Simulation summary

Within LDA, zinc-blende aluminum arsenide is found to have an average volume per atom of 22.3 Å^3/atom. Measurements on it find a volume of 22.67 Å³/atom (diffraction). Within r²SCAN, HfNb₃N₄ in P6̄m2 is found to have an average volume per atom of 10.9 Å^3/atom. Within LDA, titanium tin carbide MAX phase in P6₃/mmc is found to have an average volume per atom of 14.3 Å^3/atom. Within GGA-PBE, rock-salt tantalum carbide in Fm3̄m is found to have an average volume per atom of 11.2 Å^3/atom. Experiment gives it a volume of 11.04 Å³/atom (diffraction). TaMo₂ in P3̄m1 was studied in PET-MAD-S 1.6 (machine-learned potential), where its average volume per atom equals 16.4 Å^3/atom. Within GGA-PBEsol, HfSiO in P4/nmm is found to have an average volume per atom of 12.7 Å^3/atom. Within GGA-PBE, rock-salt hafnium nitride (at p = 6 GPa) is found to have an average volume per atom of 11.6 Å^3/atom. In experiments on HfN (Fm-3m) at ambient pressure, the volume is 11.53 Å³/atom (diffraction). In₂BP₂As in I4̄m2 was studied in GGA-PBEsol, where its average volume per atom equals 20.8 Å^3/atom. ordered In₀.₅Ga₀.₅N in P4̄m2 (+1.2% axial strain in the [001] direction) was studied in GFN1-xTB (tight binding), where its average volume per atom equals 14.9 Å^3/atom. SiSn in P-6m2 (-2.4% biaxial strain in the (0001) plane) was studied in PBE+D3(BJ), where its average volume per atom equals 26.2 Å^3/atom. AlCu in P3m1 was studied in EAM (force field), where its average volume per atom equals 14.4 Å^3/atom. As measured, AlCu (C2/m) has a volume of 14.03 Å³/atom (diffraction). Within GGA-PBE, ordered PbTe₀.₂₅Se₀.₇₅ in Pm3̄m is found to have an average volume per atom of 31.5 Å^3/atom.